Simulation summary

Calculations on Al3NiS6 (R-3) (on the lattice of V3NiS6) with DFT-PBEsol yield a net magnetic moment μ of 0.09 μB/atom.

With TM, we obtain for Ni₇Cd (Fm-3m, no. 225) (remark: doubtful) a net magnetic moment μ of 0.45 μB/atom.

With DFT-HSE06, we obtain for ScFeO3 (R-3c) a net magnetic moment μ of 1.00 μB/atom.

Calculations on SrNi₃O₄ (Cmmm, no. 65) with r²SCAN+rVV10 yield a net magnetic moment μ of 0.25 μB/atom.

Calculations on Mg₂Y₂MnS₆ (C2/m, no. 12) (keeping the Mg₂Sc₂MnS₆ lattice) with DFT-PBEsol yield a net magnetic moment μ of 0.45 μB/atom.

Calculations on RbFeF6 (R-3m) (spins 120° spiral) with WC yield a net magnetic moment μ of 0.00 μB/atom.

With DFT-HSE06, we obtain for Co₃NiAl₄ (P3m1, no. 156) a net magnetic moment μ of 0.66 μB/atom.

Calculations on rocksalt CoO (+1.6% biaxial strain in (110), no Poisson relaxation) with DFT (LDA) (remark: not the ground state) yield a net magnetic moment μ of 1.28 μB/atom.

With DFT-r2SCAN, we obtain for zincblende MnTe ((111) in-plane biaxial strain of -1.5%) a net magnetic moment μ of 2.50 μB/atom.

Calculations on Ti₃Ru (Fm-3m, no. 225) with TPSS yield a net magnetic moment μ of 0.67 μB/atom.

Calculations on Mn₃Sn₂ (Pnma, no. 62) ((001) in-plane biaxial strain of -0.75%) with DFT-PBEsol yield a net magnetic moment μ of 1.29 μB/atom.

Calculations on RbCuScF₆ (P312, no. 149) (keeping the RbCuAlF₆ lattice) with rev-vdW-DF2 yield a net magnetic moment μ of 0.11 μB/atom.

With DFT-r2SCAN, we obtain for hematophanite-type Pb₄Fe₃O₈Br (P = 3 GPa) a net magnetic moment μ of 0.92 μB/atom.

Calculations on VAu3 (Pm-3m) (spins parallel) with DFT-PBEsol yield a net magnetic moment μ of 0.85 μB/atom.

With DFT-PBEsol, we obtain for Fe₃GeO₄ (I-42m, no. 121) (P = 6 GPa) (remark: not the ground state) a net magnetic moment μ of 1.50 μB/atom.

With TM, we obtain for ZrTaVMoS₈ (Pmm2, no. 25) a net magnetic moment μ of 0.09 μB/atom.

When Fe3Sn (P63/mmc) is measured, the saturation moment per atom is 1.7 μB (single crystal, 2 K, SQUID magnetometry). With DFT-PBEsol, we obtain for Fe₃Sn (P6₃/mmc, no. 194) a net magnetic moment μ of 1.63 μB/atom.

With vdW-DF2, we obtain for PdCo₂Pt₅Ni₂ (P2/m, no. 10) (-1% uniaxial deformation along [100]) a net magnetic moment μ of 0.66 μB/atom.

With PBEsol+SOC, we obtain for Gd₄Fe₃CoSi₄ (I-42m, no. 121) a net magnetic moment μ of 2.39 μB/atom.

Calculations on CoPtPdNi₅ (P4/mmm, no. 123) with DFT-PBEsol yield a net magnetic moment μ of 0.71 μB/atom.

With PBEsol+SOC, we obtain for BaFeRhO6 (P312) (at 1.5 GPa) (remark: doubtful) a net magnetic moment μ of 0.12 μB/atom.

With DFT-r2SCAN, we obtain for Ba₂ScRuO₆ (Fm-3m, no. 225) (remark: not the ground state) a net magnetic moment μ of 0.30 μB/atom.

With optB86b-vdW, we obtain for TiVSTe₃ (P3m1, no. 156) (keeping the TiTaSTe₃ lattice) a net magnetic moment μ of 0.21 μB/atom.

Calculations on VMoCu₁₄ (Imm2, no. 44) (keeping the VMoNi₁₄ lattice) with SOGGA yield a net magnetic moment μ of 0.11 μB/atom.